Calculated properties

MACE-MPA-0 (machine-learned potential) predicts that tetragonal FePtNiCu (space group #119) has a single-crystal elastic constant C44 of 113.5 GPa, a Poisson's ratio ν_H in the Hill approximation of 0.319, a polycrystalline longitudinal elastic wave velocity v_l of 5.022 km s⁻¹, a v_t (polycrystal) of 2.589 km s⁻¹ and a Debye temperature from elastic constants of 369.1 K.
PET-OMat-S (machine-learned potential) gives trigonal Gd2S2Te (space group #164) a single-crystal elastic constant C44 of 30.49 GPa, a Poisson's ratio ν_H in the Hill approximation of 0.331, a polycrystalline longitudinal elastic wave velocity v_l of 3.705 km s⁻¹, a v_t (polycrystal) of 1.863 km s⁻¹ and a Debye temperature from elastic constants of 206.1 K.
MACE-MPA-0 (machine-learned potential) gives trigonal Ag3CuAl6 (space group #156) a single-crystal elastic constant C44 of 19.41 GPa, a Poisson's ratio ν_H in the Hill approximation of 0.423, a polycrystalline longitudinal elastic wave velocity v_l of 4.192 km s⁻¹, a v_t (polycrystal) of 1.535 km s⁻¹ and a Debye temperature from elastic constants of 199.9 K.
MACE-MPA-0 (machine-learned potential) gives rhombohedral Cd7ZnSeTe7 (space group #160) a single-crystal elastic constant C44 of 10.55 GPa, a Poisson's ratio ν_H in the Hill approximation of 0.339, a polycrystalline longitudinal elastic wave velocity v_l of 3.095 km s⁻¹, a v_t (polycrystal) of 1.527 km s⁻¹ and a Debye temperature from elastic constants of 155.9 K.
PET-OMat-S (machine-learned potential) gives NiCoAl4 (space group P3m1) a single-crystal elastic constant C44 of 56.85 GPa, a Poisson's ratio ν_H in the Hill approximation of 0.302, a polycrystalline longitudinal elastic wave velocity v_l of 6.345 km s⁻¹, a v_t (polycrystal) of 3.380 km s⁻¹ and a Debye temperature from elastic constants of 469.4 K.
MACE-MPA-0 (machine-learned potential) gives trigonal Ti2Ir3Ru3 (space group #164) a single-crystal elastic constant C44 of 75.39 GPa, a Poisson's ratio ν_H in the Hill approximation of 0.335, a polycrystalline longitudinal elastic wave velocity v_l of 5.298 km s⁻¹, a v_t (polycrystal) of 2.641 km s⁻¹ and a Debye temperature from elastic constants of 363.4 K.
PET-MAD-S 1.6 (machine-learned potential) predicts that tetragonal NaHg2GaS4 (space group #121) (on the lattice of AgHg2GaS4) has a single-crystal elastic constant C44 of 19.85 GPa and a Poisson's ratio ν_H in the Hill approximation of 0.407.
MACE-MPA-0 (machine-learned potential) predicts that tetragonal Ti5Mo4Ir (space group #123) has a single-crystal elastic constant C44 of 12.81 GPa, a Poisson's ratio ν_H in the Hill approximation of 0.419, a polycrystalline longitudinal elastic wave velocity v_l of 4.583 km s⁻¹, a v_t (polycrystal) of 1.714 km s⁻¹ and a Debye temperature from elastic constants of 231.4 K.
DFT (r2SCAN) predicts that cubic TaNbNiAl (space group #216) has a single-crystal elastic constant C44 of 22.56 GPa, a Poisson's ratio ν_H in the Hill approximation of 0.434, a polycrystalline longitudinal elastic wave velocity v_l of 4.476 km s⁻¹, a v_t (polycrystal) of 1.529 km s⁻¹ and a Debye temperature from elastic constants of 208.0 K.
BEEF-vdW gives cubic Cr3Ir (space group #221) a single-crystal elastic constant C44 of 148.9 GPa, a Poisson's ratio ν_H in the Hill approximation of 0.325, a polycrystalline longitudinal elastic wave velocity v_l of 5.988 km s⁻¹, a v_t (polycrystal) of 3.050 km s⁻¹ and a Debye temperature from elastic constants of 437.8 K. Measurements on Cr3Ir (Pm-3n) find a Debye temperature of 449 K (calorimetric, specific heat).
PBEsol+D3(BJ) gives tetragonal CClAs (space group #107) (at 1.5 GPa) a single-crystal elastic constant C44 of -5.46 GPa.
AM05 predicts that cubic MoRu2Zn (space group #225) has a single-crystal elastic constant C44 of 122.6 GPa, a Poisson's ratio ν_H in the Hill approximation of 0.331, a polycrystalline longitudinal elastic wave velocity v_l of 6.131 km s⁻¹, a v_t (polycrystal) of 3.079 km s⁻¹ and a Debye temperature from elastic constants of 429.5 K.